Simulation summary

We ran r2SCAN on Sr3PbGa2Ta2O12(11-23) surface (R-3) (remark: perhaps lowered by a distortion) and found that its surface energy is 1.3 J/m2. When Ti4WC4N (C2/m) is calculated with r2SCAN, the volume is 10 Å³/atom. When PtTi5O12 (Pnc2) is calculated with r²SCAN+U, the volume is 10 Å³/atom. When PbHf7O16 (P1) is calculated with HSE06, the computed band gap is 3.8 eV. We ran r2SCAN on Ca5La4Ge10 (Amm2) and found that its net magnetic moment is 0.0 μB/atom. When potassium tetrasilicate(10-10) surface (P63/m) is calculated with r²SCAN+rVV10 (remark: a learned potential puts a cut that couldn't be used 0.23 J/m² lower), the semilocal ionisation energy is 6.58 eV and the semilocal electron affinity is 1.02 eV. When vanadium monosulfide (P42/mcm) is calculated with r²SCAN+rVV10, the density is 4.31 g/cm³, the energy above competing phases is 144 meV/atom and the cohesive energy is 5.20 eV/atom. Experimentally, VS (phase not stated) has a density of 4.89 g/cm³ (specific gravity). We ran r2SCAN on MgPdCd2 (I4/mmm) and found that its density is 8.20 g/cm³, its energy above competing phases is 10 meV/atom, its cohesive energy is 2.35 eV/atom and its states at Fermi level is 0.23 per eV per atom. We ran r²SCAN+rVV10 on KCN (Pmmn) and found that its formation energy is -0.4 eV/atom. Measurements on KCN (Fm-3m) find a formation enthalpy of -112.5 kJ/mol (298 K). We ran r²SCAN+rVV10 on calcium hexaboride(111) surface (Pm-3m) and found that its surface energy is 2.3 J/m2. We ran derived from HSE06, and from the study of self-trapping (r²SCAN+rVV10, with the carrier's self-interaction removed), with any spin-orbit correction on Li31ZnO(CN2)15(OH) (Cm) and found that its computed band gap, with any spin-orbit shift, less the depth of the self-trapped hole's level is 2.66 eV. When La3Mg3Ni2Ag (P-62m) is calculated with PBEsol, the shear modulus is 22 GPa and the Young's modulus is 60 GPa. When Mg3Ru(SO4)4 (Cmcm) is calculated with HSE06, the computed band gap with spin-orbit coupling is 3.65 eV, the density is 3.44 g/cm³ and the energy above competing phases is 28 meV/atom. When La3ThTi2V2O12 (P1) is calculated with r2SCAN, the largest atomic moment is 1.96 μB, the magnetisation is 0.00 T and the lead of parallel spins over the best other order is -4 meV per magnetic atom. When Cs2NaLi4SbTe2 (P4/nmm) is calculated with HSE06+D3, the net magnetic moment is 0.0 μB/atom. We ran r2SCAN on B2O3 (Ia-3) and found that its volume is 10 Å³/atom. Experimentally, B2O3 (P3121) has a volume of 9.05 Å³/atom (diffraction).